First-principles data

With rVV10, we obtain for triclinic YGaI₂Cl₂ [#2] (remark: doubtful) a conduction-band effective mass of 1.20 m_0.

With r2SCAN meta-GGA, we obtain for orthorhombic AgAlSe₂ [#72] a mean atomic volume of 24.7 Å3/atom. In the lab, AgAlSe2 (I-42d) shows a volume of 23.83 Å³/atom (diffraction).

With OFR2, we obtain for monoclinic ordered Nb₀.₅Ta₀.₅VC₂ [#12] a calculated energy gap of 0.00 eV.

With PET-OMat-S (machine-learned potential), we obtain for tetragonal Co₂NiCu [#99] a bulk modulus K of 175 GPa.

Calculations on orthorhombic Sc₂LiAgS₄ [#46] with HSE06 hybrid DFT yield a calculated minimum direct energy gap of 1.834 eV and a hole eff. mass (directional harmonic avg.) of 0.673 m_0.

With HSE06 hybrid DFT, we obtain for Y2ScIrIn3Sn2 [Amm2] a mean atomic volume of 23.3 Å3/atom.

With AM05, we obtain for rhombohedral Mg₂CoZn₃ [#166] a mean density of states in a window of roughly ±0.2 eV centred on EF of 0.516 states/eV per atom.

With HSE06 hybrid DFT, we obtain for trigonal BaMnOsO₆ [#149] (ε_biax = -4.5% in the (0001) plane) (remark: doubtful) a largest single-site spin moment (m_max) of 2.506 Bohr magnetons.

Calculations on tetragonal BaAg₂GaSe₄ [#121] with PET-OMAD-S (machine-learned potential) yield a heat of formation of -0.74 eV per atom.

Calculations on trigonal Pd₂NiSi₂ [#156] with GGA-PBEsol yield a heat of formation of -0.16 eV per atom.

Calculations on tetragonal Hf₂Pt₂Co₂ZnGa [#115] with GGA-PBEsol yield a mean density of states in a window of roughly ±0.2 eV centred on EF of 0.648 states/eV per atom, a spin polarization P close to the Fermi level of -20.42 % and a largest single-site spin moment (m_max) of 0.974 Bohr magnetons.

Calculations on orthorhombic ordered K₂CuAs₀.₅Sb₀.₅ [#38] (-3% uniaxial deformation along [100], cell otherwise fixed) with DD-RSH-CAM yield a calculated minimum direct energy gap of 2.307 eV.